Simulation summary

According to LAK, Os (space group P63/mmc) has a cell volume per atom of 14.3 Å^3/atom. Measurements on it find a volume of 13.99 Å³/atom (diffraction).
According to PBEsol, Li2BeF4 (space group R-3) has a cell volume per atom of 10.9 Å^3/atom. Experiment gives it a volume of 10.82 Å³/atom (diffraction).
According to BEEF-vdW, hedenbergite (FeCaSi₂O₆) has a cell volume per atom of 11.7 Å^3/atom. In the lab, it shows a volume of 11.35 Å³/atom (diffraction).
According to r²SCAN+D3, stibnite antimony trisulfide (space group Pnma) has a cell volume per atom of 24.6 Å^3/atom. As measured, it has a volume of 24.38 Å³/atom (293 K, diffraction).
According to HSE06, uranium dioxide (space group Fm3̄m) has a cell volume per atom of 13.6 Å^3/atom. When it is measured, the volume is 13.63 Å³/atom (diffraction).
At the B3LYP level, CsAg5Te3 (space group P42/mnm) shows a cell volume per atom of 31.8 Å^3/atom. Measurements on it find a volume of 27.51 Å³/atom (diffraction).
At the BLYP level, HgCl (space group I4/mmm) shows a cell volume per atom of 35.9 Å^3/atom. When it is measured, the volume is 27.35 Å³/atom (diffraction).
According to r²SCANh, monoclinic double perovskite NbInSr₂O₆ has a cell volume per atom of 13.3 Å^3/atom. When it is measured, the volume is 13.35 Å³/atom (diffraction).
According to HSE06+D3, Ce₁₅B₈N₂₅ (space group R3̄c) has a cell volume per atom of 12.3 Å^3/atom. When it is measured, the volume is 13.38 Å³/atom (diffraction).
According to r²SCANh, yttrium nickel borocarbide (space group I4/mmm) has a cell volume per atom of 10.7 Å^3/atom.
According to r²SCAN+rVV10, barium zinc fluoride (space group Cmc2₁) has a cell volume per atom of 14.5 Å^3/atom. As measured, it has a volume of 14.79 Å³/atom (10 K, diffraction).
According to r2SCAN, the cesium terbium cadmium selenide CsTbCdSe₃ (space group Cmcm) has a cell volume per atom of 32.2 Å^3/atom. When it is measured, the volume is 31.23 Å³/atom (153 K, diffraction).
At the LDA level, the rubidium lead bromide RbPb₂Br₅ (space group I4/mcm) shows a cell volume per atom of 29.4 Å^3/atom. Experimentally, RbPb2Br5 (I4/mcm) has a volume of 32.05 Å³/atom (diffraction).
According to B3LYP, Th3N4 (space group R-3m) has a cell volume per atom of 17.5 Å^3/atom. Experimentally, Th3N4 (R-3m) has a volume of 16.94 Å³/atom (diffraction).
According to BEEF-vdW, B33 PtHf (space group Cmcm) has a cell volume per atom of 19.1 Å^3/atom. Experimentally, PtHf (Pm-3m) has a volume of 16.85 Å³/atom (diffraction).
At the PBEsol, at 300 K with vibrations, on the crystal relaxed again in that level, BIBO (bismuth triborate) shows a cell volume per atom of 11.8 Å^3/atom. As measured, it has a volume of 11.13 Å³/atom (diffraction).
According to MS2, A15 V₃Ge (space group Pm3̄n) has a cell volume per atom of 13.1 Å^3/atom. In experiments on V3Ge (Pm-3n), the volume is 13.61 Å³/atom (diffraction).
According to PBE+D3, marokite (Mn₂CaO₄) has a cell volume per atom of 10.9 Å^3/atom. When Mn2CaO4 (Pbcm) is measured, the volume is 10.64 Å³/atom (2 K, diffraction).
At the PBEsol level, Li3Al2 (space group R-3m) shows a cell volume per atom of 15.9 Å^3/atom.
At the PBEsol level, copper zinc germanium selenide (space group I4̄) shows a cell volume per atom of 21.4 Å^3/atom. In experiments on Cu2ZnGeSe4 (I-42m), the volume is 21.73 Å³/atom (diffraction).
At the PBEsol level, AgAsSe₂ (space group R3̄m) shows a cell volume per atom of 20.6 Å^3/atom. Experiment gives it a volume of 22.54 Å³/atom (diffraction).
At the RPBE level, CdSc2S4 (space group Fd-3m) shows a cell volume per atom of 23.4 Å^3/atom.
At the r2SCAN level, beta′-AlTiNi₂ shows a cell volume per atom of 12.6 Å^3/atom.
According to r²SCANh, scandium chloride (space group R3̄) has a cell volume per atom of 27.2 Å^3/atom. In experiments on it, the volume is 26.11 Å³/atom (293 K, diffraction).
According to HSEsol, lithium metaborate (space group P2₁/c) has a cell volume per atom of 9.1 Å^3/atom. In experiments on it, the volume is 9.26 Å³/atom (diffraction).
According to r2SCAN, chiolite Al₃Na₅F₁₄ has a cell volume per atom of 11.5 Å^3/atom. In the lab, it shows a volume of 11.63 Å³/atom (diffraction).
At the optB88-vdW level, chalcopyrite copper aluminum ditelluride shows a cell volume per atom of 28.0 Å^3/atom.
At the HSE06 level, cesium antimony bromide (space group P3̄m1) shows a cell volume per atom of 40.1 Å^3/atom. In experiments on it, the volume is 37.80 Å³/atom (diffraction).
According to PBEsol, at 300 K with vibrations, on the crystal relaxed again in that, pyrite FeS2 (space group Pa-3) has a cell volume per atom of 12.7 Å^3/atom. Measurements on FeS2 (Pa-3) find a volume of 13.25 Å³/atom (diffraction).
At the HSE06+D3 level, ytterbium telluride (space group Fm3̄m) shows a cell volume per atom of 30.4 Å^3/atom. In the lab, it shows a volume of 32.25 Å³/atom (diffraction).
According to r²SCANh, LaAgSb2 (space group P4/nmm) has a cell volume per atom of 26.8 Å^3/atom.
At the HSE06 level, aluminum arsenide shows a cell volume per atom of 23.0 Å^3/atom. Measurements on it find a volume of 22.67 Å³/atom (diffraction).